When AgLiLu2S4 [Pm, no. 6] is calculated with GGA-PBEsol, the volume is 20.9 Å³/atom.
When Ge2Hf3N8Si [C2/m, no. 12] is calculated with DFT-LDA, the calculated band gap is 1.06 eV.
Experiment gives Ag (Fm-3m) a mean surface energy of 1.14 J/m². We ran GGA-PBEsol on 4H-Ag(0001) (film 12.1 angstroms in thickness) (remark: doubtful: it includes the strain energy of another functional's geometry) and found that its surface energy is 0.98 J/m2.
We ran GGA-PBE on a neutral vacant Be site (Va_Be) (site 2 of 3) in Be3Cu [C2/m, no. 12] (24-atom host supercell) and found that its density of states within about 0.4 eV of the Fermi level is 0.178 states/eV per atom.
We ran rev-vdW-DF2 on Hf3S4Se2 [C2/m, no. 12] (remark: doubtful) and found that its mean electron mass is 0.52 m_e.
When bulk InS2Tl (layered, C2/c) is measured, the smallest direct gap is 2.58 eV (10 K, absorption and reflection spectroscopy). When TlSe-type InS2Tl(100) (film 11.6 angstroms in thickness) is calculated with HSE06@PBE, the calculated smallest direct gap is 1.670 eV.
When a neutral Al-on-P antisite (site 2 of 2) in Al3AsP2 [P3m1] (24-atom cell, from the pure elements) is calculated with PET-OMat-S (machine-learned potential), the defect formation energy is 3.83 eV.
When Al substituting for Sn (Al_Sn) in GeSn [P6_3mc, no. 186] (on 1 of 18 sublattice sites) is calculated with DFT-LDA, the density of states within about 0.4 eV of the Fermi level is 0.111 states/eV per atom.
When Hf3Sc(10-10) [P6_3/mmc, no. 194] (film 11.1 angstroms in thickness) is calculated with GGA-PBE, the surface energy is 1.65 J/m2.
When a (10-10) film of Ag3In (about 8 Å thick, with Au for the outermost In) is calculated with WC (remark: doubtful), the density of states within about 0.2 eV of the Fermi level is 0.320 states/eV per atom.
When an atomically thin sheet of 3R-MoSSe [R3m, no. 160] (N = 2 layers) is calculated with r2SCAN meta-GGA (remark: doubtful), the electron affinity is 5.03 eV.
When AlGaNP(11-20) [P3m1, no. 156] (film 7.0 angstroms in thickness) is calculated with WC (remark: doubtful: it includes the strain energy of another functional's geometry), the surface energy is 0.63 J/m2.
When the (110) surface of Ta2MoCo [Fm-3m] (8.8 Å film) is calculated with GGA-PBE, the calculated band gap is 0.00 eV.
We ran r2SCAN meta-GGA on N substituting for O (N_O) (2-fold site) in O2Ti [Pnma, no. 62] (on 1 of 16 sublattice sites) and found that its net spin moment of the cell is 1 μB and its largest spin moment on one atom is 0.572 μB.
We ran r2SCAN meta-GGA on a (010)-oriented film of NiPtSi2 (thickness ≈ 12 Å, indices referred to the ordered cell) and found that its density of states within about 0.2 eV of the Fermi level is 0.460 states/eV per atom.
We ran RPBE on Cl3HK2Na2 [I4/mmm, no. 139] (remark: doubtful) and found that its hole mass (harmonic mean over directions) is 5.234 m_e.